Calculated properties

## Co2NbTaSiGe (space group I-4)
HSE06 hybrid DFT results
mass density: 9.282 g/cc
mean NN distance: 2.407 Å
cell parameter a: 5.606 Å
c-axis lattice parameter: 11.21 Å
average distance from Si to its 4 nearest neighbors: 2.405 Å
average distance from Ge to its 4 nearest neighbors: 2.451 Å

## AlS (space group Pnnm)
DFT (PBEsol) results
mass density: 2.170 g/cc
mean NN distance: 2.297 Å
cell parameter a: 5.390 Å
b-axis lattice constant: 9.314 Å
c-axis lattice parameter: 3.600 Å
average nearest-neighbor distance at the 4-coordinate Al site: 2.374 Å

## SnAlBa (space group P-6m2)
r2SCAN meta-GGA results
mass density: 4.809 g/cc
mean NN distance: 3.037 Å
cell parameter a: 4.645 Å
c-axis lattice parameter: 5.229 Å
average nearest-neighbor distance at the 12-coordinate Ba site: 3.745 Å

## spinel Ga2MgO4 (space group Fd-3m)
HSE06 hybrid DFT results
mass density: 5.222 g/cc
mean NN distance: 1.976 Å
cell parameter a: 8.337 Å
average distance from Ga to its 6 nearest neighbors: 1.994 Å
experiment: density 5.298 g/cm³ (spinel, X-ray density), a = 8.3 Å (H1_1 (spinel type), diffraction)

## PtCo3N (space group Pm-3m), -2% equibiaxial strain in (001)
r2SCAN meta-GGA results
mass density: 12.05 g/cc
mean NN distance: 2.025 Å
d_min(Co–first shell): 1.857 Å
longest center-to-vertex distance in the Co coordination polyhedron: 1.928 Å
perpendicular strain ε_⊥ along the (001) normal: 1.724 %

## In2NiLaSi (space group Imm2)
r2SCAN meta-GGA results
mass density: 7.081 g/cc
mean NN distance: 2.665 Å
cell parameter a: 4.227 Å
b-axis lattice constant: 4.375 Å
c-axis lattice parameter: 11.54 Å
average nearest-neighbor distance at the 10-coordinate Ni site: 2.921 Å

## InGa5N6 (space group P3m1)
r2SCAN meta-GGA results
mass density: 6.291 g/cc
mean NN distance: 1.953 Å
cell parameter a: 3.235 Å
c-axis lattice parameter: 15.95 Å
average nearest-neighbor distance at the 4-coordinate In site: 2.101 Å

## SnCuY (space group P6_3mc)
r2SCAN meta-GGA results
mass density: 6.979 g/cc
mean NN distance: 2.764 Å
cell parameter a: 4.512 Å
c-axis lattice parameter: 7.319 Å
average nearest-neighbor distance at the 14-coordinate Y site: 3.265 Å
experiment: a = 4.513, c = 7.274 Å (powder and single-crystal XRD)

## CaCd3Zn (space group I4mm)
r2SCAN meta-GGA results
mass density: 6.287 g/cc
mean NN distance: 2.792 Å
cell parameter a: 4.339 Å
c-axis lattice parameter: 12.42 Å
average distance from the Cd site to the atoms in its nearest-neighbour shell: 2.927 Å

## Mo4VNb3 (space group P4/mmm)
r2SCAN meta-GGA results
mass density: 9.201 g/cc
mean NN distance: 2.744 Å
cell parameter a: 3.182 Å
c-axis lattice parameter: 12.72 Å
average nearest-neighbor distance at the 8-coordinate V site: 2.702 Å

## ScCaS2 (space group P6_3/mmc)
r2SCAN meta-GGA results
mass density: 3.085 g/cc
mean NN distance: 2.677 Å
cell parameter a: 3.777 Å
c-axis lattice parameter: 12.99 Å
average nearest-neighbor distance at the 6-coordinate Sc site: 2.631 Å

## LuGeS (space group P4/nmm)
DFT (PBEsol) results
mass density: 8.128 g/cc
mean NN distance: 2.656 Å
cell parameter a: 3.670 Å
c-axis lattice parameter: 8.485 Å
average nearest-neighbor distance at the 9-coordinate Lu site: 2.884 Å

## Ga2CoSe4 (space group I-42m)
DFT (PBEsol) results
mass density: 5.353 g/cc
mean NN distance: 2.368 Å
cell parameter a: 5.395 Å
c-axis lattice parameter: 10.96 Å
average nearest-neighbor distance at the 4-coordinate Co site: 2.344 Å

## CdSiPSb (space group I2_12_12_1)
r2SCAN meta-GGA results
mass density: 4.776 g/cc
mean NN distance: 2.445 Å
cell parameter a: 5.904 Å
b-axis lattice constant: 6.126 Å
c-axis lattice parameter: 11.28 Å
average nearest-neighbor distance at the 4-coordinate Sb site: 2.662 Å

## InSbSe3 (space group P2_1/m)
r²SCAN+D3(BJ) results
mass density: 5.927 g/cc
mean NN distance: 2.721 Å
cell parameter a: 6.903 Å
b-axis lattice constant: 3.973 Å
c-axis lattice parameter: 9.675 Å
conventional-cell β: 90.62 degrees
experiment: InSbSe3 (α, orthorhombic): density 6.11 g/cm³ (calculated from lattice parameters)

## SrZnAg (space group P-6m2)
r2SCAN meta-GGA results
mass density: 5.540 g/cc
mean NN distance: 2.895 Å
cell parameter a: 4.567 Å
c-axis lattice parameter: 4.328 Å
average nearest-neighbor distance at the 3-coordinate Zn site: 2.637 Å